Calculated properties

With HSE06, we obtain for VWB4 in Pmmm (1 + 1 superlattice) a theoretical energy gap of 0.0 eV.

Calculations on Cu2InAlS2TeSe in P1 (3 + 3 superlattice) with PBEsol yield a conduction-band effective mass of 0.10 mₑ.

With r2SCAN, we obtain for AgCuAl2Se2Te2 in C2 a conduction-band effective mass of 0.16 mₑ.

When Ti3Pt (Pm-3n) is measured, the volume is 15.91 Å³/atom (diffraction). Calculations on Ti3Pt in Pm-3n with PBEsol yield a volume of 15 Å^3/atom.